Q: What does LDA give for TiCrAl6 (P4/mmm) (remark: doubtful)?
A: The ΔE<sub>f</sub> is -0.27 eV per atom.

Task: estimate the PBEsol result for MnP-type palladium monogermanide (Pnma, #62).
Answer: electronic DOS in a window of about ±0.2 eV centered on the Fermi energy 0.237 states/eV per atom, isotropic shear modulus μ (Hill approximation) 51.54 GPa, Hill-averaged Young's modulus 138.3 GPa, Poisson's ratio ν<sub>H</sub> in the Hill approximation 0.341, longitudinal wave velocity of the polycrystalline aggregate 4.771 km/s and speed of sound (shear waves, polycrystal) 2.342 km/s

Q: What does AM05 give for orthorhombic Sr<sub>2</sub>Ba<sub>2</sub>NaB<sub>3</sub>N<sub>6</sub> (Fmmm, #69)?
A: The calculated VBM–CBM gap is 2.18 eV.

Q: What does HSE06 give for tetragonal Li<sub>2</sub>Au<sub>2</sub>La (I4/mmm, #139) (+0.8% (001) biaxial strain)?
A: The electronic DOS in a window of about ±0.2 eV centered on the Fermi energy is 0.454 states/eV per atom.

Task: estimate the HSE06 result for CuFeAs2O6 (R3) (remark: doubtful).
Answer: calculated VBM–CBM gap 0.51 eV

Task: estimate the r2SCAN result for monoclinic ZrCu<sub>2</sub>Sr<sub>2</sub>Se<sub>5</sub> (C2/m, #12) (+1.5% axial strain in the [010] direction).
Answer: calculated VBM–CBM gap 0.24 eV

Q: What does PBEsol give for orthorhombic AgC<sub>2</sub>N<sub>3</sub> (silver(I) dicyanamide) (Pnma, #62) (under 4 GPa)?
A: The calculated VBM–CBM gap is 2.84 eV.

Q: What does PET-OMat-S (machine-learned potential) give for orthorhombic Ni<sub>3</sub>CoTa<sub>4</sub>Si<sub>4</sub> (Pmm2, #25) (remark: doubtful: the cell is unstable against strain in DFT)?
A: The bulk elastic modulus is 166 GPa.

Q: What does rVV10 give for C5H5Cl3Zr (P21/m) (at 1.5 GPa)?
A: The cell volume per atom is 13.4 Å^3/atom.

Q: What does SCAN give for cubic CuCoRhTi (F-43m, #216)?
A: The electronic DOS in a window of about ±0.2 eV centered on the Fermi energy is 0.822 states/eV per atom, the mean carrier speed at the Fermi energy is 2.420 10⁵ m/s, the degree of spin polarisation around E<sub>F</sub> is -72.63 % and the highest spin magnetic moment among all atomic sites is 1.400 μ_B.

Task: estimate the v2-sregTM result for rhombohedral Ni<sub>3</sub>Mn<sub>3</sub>Fe (R3m, #160).
Answer: calculated VBM–CBM gap 0.00 eV

Task: estimate the BLYP result for tetragonal TiW<sub>3</sub>Nb<sub>2</sub>C<sub>6</sub> (P4mm, #99).
Answer: electronic DOS in a window of about ±0.4 eV centered on the Fermi energy 0.436 states/eV per atom

Q: What does LDA give for Cu2MnSn (Fm-3m) (spins up-up-down-down)?
A: The highest spin magnetic moment among all atomic sites is 3.248 μ_B.
In experiments on Cu2MnSn (Heusler, Fm-3m), the ordered moment is 4.1 μB (for Mn).

Task: estimate the PBEsol result for orthorhombic barium silicide (+2.4% (100) biaxial strain).
Answer: calculated lowest direct bandgap 0.714 eV
Experimentally, BaSi2 (Pnma) has a smallest direct gap of 1.39 eV (film, 500 nm, 295 K, direct absorption edge from photocurrent spectrum).

Q: What does DD-r2SCANH give for orthorhombic NbY<sub>3</sub>O<sub>7</sub> (Pnma, #62)?
A: The calculated lowest direct bandgap is 5.196 eV.

Task: estimate the mBJ result for Sr2CoNbO6 (Fm-3m) (remark: doubtful).
Answer: directional harmonic mean hole mass ⟨1/m<sub>h</sub>*⟩⁻¹ 4.141 m₀

Task: estimate the r2SCAN result for chalcopyrite magnesium germanium diphosphide (under 3 GPa).
Answer: cell volume per atom 21.2 Å^3/atom

Q: What does r2SCAN give for tetragonal AuRu<sub>2</sub>Y<sub>3</sub> (P4/mmm, #123) (remark: doubtful: it includes the strain energy of another functional's geometry)?
A: The ΔE<sub>f</sub> is -0.58 eV per atom.

Task: estimate the HSE06 result for TiNbAs (P4/nmm) (on the lattice of TiNbSb).
Answer: electronic DOS in a window of about ±0.2 eV centered on the Fermi energy 0.440 states/eV per atom

Task: estimate the PBEsol result for trigonal IrTa<sub>2</sub>O<sub>6</sub> (P-3m1, #164).
Answer: electronic DOS in a window of about ±0.2 eV centered on the Fermi energy 0.477 states/eV per atom, isotropic shear modulus μ (Hill approximation) 87.72 GPa, Hill-averaged Young's modulus 237.7 GPa, elastic modulus C<sub>11</sub> 411.4 GPa, elastic modulus C<sub>12</sub> 207.0 GPa and elastic modulus C<sub>13</sub> 209.5 GPa

Task: estimate the SevenNet-0 (machine-learned potential) result for tetragonal CdSr<sub>5</sub> (P4/mmm, #123).
Answer: lowest zone-centre optic mode frequency (negative when imaginary) 28.64 1/cm

Q: What does PBEsol give for monoclinic ordered Sn<sub>0.25</sub>Ge<sub>0.75</sub>O<sub>2</sub> (C2/m, #12)?
A: The calculated lowest direct bandgap is 1.207 eV.

Task: estimate the LDA result for tetragonal AuBaP (I-4m2, #119).
Answer: electronic DOS in a window of about ±0.2 eV centered on the Fermi energy 0.155 states/eV per atom

Q: What does PBEsol give for monoclinic Al<sub>2</sub>InAs<sub>2</sub>Sb (Cm, #8)?
A: The cell volume per atom is 26.5 Å^3/atom.